Simulation summary

Q: What does DFT (r2SCAN) give for Ag-site Mg (MgAg) in Pt6AgIn (P4/mmm) (sublattice concentration 1/4)?
A: The cell parameter a is 3.998 angstrom, the unit-cell parameter c is 7.935 angstrom, the mean dopant–neighbour distance over the 12 closest atoms is 2.792 angstrom and the change in average atomic volume is -0.309 %.

Task: estimate the DFT (r2SCAN) result for gamma2-Mn5Al8.
Answer: cell parameter a 12.82 angstrom and unit-cell parameter c 7.845 angstrom
In the lab, Mn5Al8 (R3m) shows a = 12.63, c = 7.933 Å (powder diffraction).

Task: estimate the DFT (r2SCAN) result for TiAuAl2 (P4/mmm).
Answer: cell parameter a 4.050 angstrom, unit-cell parameter c 3.828 angstrom, volumetric mass density 7.901 g/cc, avg. NN distance r_NN 2.786 angstrom and average bond length from Al to its 12 closest atoms 2.812 angstrom

Task: estimate the DFT (r2SCAN) result for Mg2La3Au3Sn (Amm2).
Answer: cell parameter a 4.360 angstrom, cell length b 13.25 angstrom, unit-cell parameter c 7.891 angstrom, volumetric mass density 8.556 g/cc, avg. NN distance r_NN 2.967 angstrom and minimum distance between any two atoms 2.787 angstrom

Task: estimate the DFT (r2SCAN) result for Ta6Nb (R-3).
Answer: cell parameter a 12.36 angstrom, unit-cell parameter c 2.864 angstrom, volumetric mass density 15.49 g/cc, avg. NN distance r_NN 2.847 angstrom and average bond length from Ta to its 8 closest atoms 2.863 angstrom

Task: estimate the DFT (r2SCAN) result for Sc-site In (InSc) (next to 3 As and 2 S) in Sc8As4S3 (C2/m) (In doping level: 12.5%).
Answer: cell parameter a 10.65 angstrom, cell length b 10.61 angstrom, unit-cell parameter c 7.566 angstrom, mean dopant–neighbour distance over the 5 closest atoms 2.990 angstrom and change in average atomic volume 2.512 %

Task: estimate the DFT (r2SCAN) result for 2H-gallium arsenide.
Answer: cell parameter a 3.995 angstrom, unit-cell parameter c 6.591 angstrom, volumetric mass density 5.274 g/cc, avg. NN distance r_NN 2.452 angstrom and average bond length from As to its 4 closest atoms 2.455 angstrom
As measured, it has a = 3.989, c = 6.564 Å (powder). As measured, GaAs (zincblende, F-43m) has a density of 5.32 g/cm³ (300 K).

Task: estimate the DFT (PBEsol) result for O substituting for N (site 3 of 6) in Zr4TiCrN6 (P3m1) (1 in 24).
Answer: cell parameter a 3.155 angstrom, unit-cell parameter c 15.02 angstrom, mean dopant–neighbour distance over the 6 closest atoms 2.313 angstrom and change in average atomic volume -0.005 %

Task: estimate the DFT (r2SCAN) result for Si substituting for C (site 1 of 4) in Ta5Ti2C7 (R-3m) (4.76% Si).
Answer: cell parameter a 3.157 angstrom, unit-cell parameter c 54.14 angstrom, mean dopant–neighbour distance over the 6 closest atoms 2.427 angstrom and change in average atomic volume 2.499 %

Q: What does DFT (r2SCAN) give for IrSn2 (Fm-3m)?
A: The cell parameter a is 6.368 angstrom, the volumetric mass density is 11.05 g/cc, the avg. NN distance r_NN is 2.758 angstrom and the minimum distance between any two atoms is 2.758 angstrom.
In experiments on it, a = 6.34 Å (fluorite, 298 K).

Task: estimate the DFT (r2SCAN) result for Fe-site Sn (SnFe) in LiFeW2O8 (C2/c) (sublattice concentration 1/4) (remark: not the ground state).
Answer: cell parameter a 9.359 angstrom, cell length b 11.47 angstrom, unit-cell parameter c 4.915 angstrom, mean dopant–neighbour distance over the 6 closest atoms 2.055 angstrom and change in average atomic volume 1.376 %

Task: estimate the DFT (r2SCAN) result for Hf2NiSi2 (C2/m).
Answer: cell parameter a 9.666 angstrom, cell length b 3.854 angstrom, unit-cell parameter c 9.387 angstrom, volumetric mass density 10.14 g/cc, avg. NN distance r_NN 2.452 angstrom and β (conventional cell) 117.9 °

Q: What does DFT (r2SCAN) give for Y-site La (LaY) in Y2PdGa7 (C222) (sublattice concentration 1/6)?
A: The cell parameter a is 5.938 angstrom, the cell length b is 5.953 angstrom, the unit-cell parameter c is 10.64 angstrom, the mean dopant–neighbour distance over the 16 closest atoms is 3.319 angstrom and the change in average atomic volume is 1.286 %.

Q: What does DFT (r2SCAN) give for Al-site Pd (PdAl) in chalcopyrite copper aluminum diselenide (sublattice concentration 1/10)?
A: The cell parameter a is 5.590 angstrom, the unit-cell parameter c is 11.09 angstrom, the mean dopant–neighbour distance over the 4 closest atoms is 2.481 angstrom and the change in average atomic volume is 0.237 %.

Q: What does DFT (r2SCAN) give for ordered Na0.75Li0.25I (Cmmm)?
A: The cell parameter a is 9.008 angstrom, the cell length b is 12.72 angstrom and the unit-cell parameter c is 4.491 angstrom.

Task: estimate the DFT (r2SCAN) result for O substituting for Si in beta-MoSi2 (P6222) (1 in 18).
Answer: cell parameter a 4.634 angstrom, unit-cell parameter c 6.508 angstrom, mean dopant–neighbour distance over the 10 closest atoms 2.596 angstrom and change in average atomic volume 0.364 %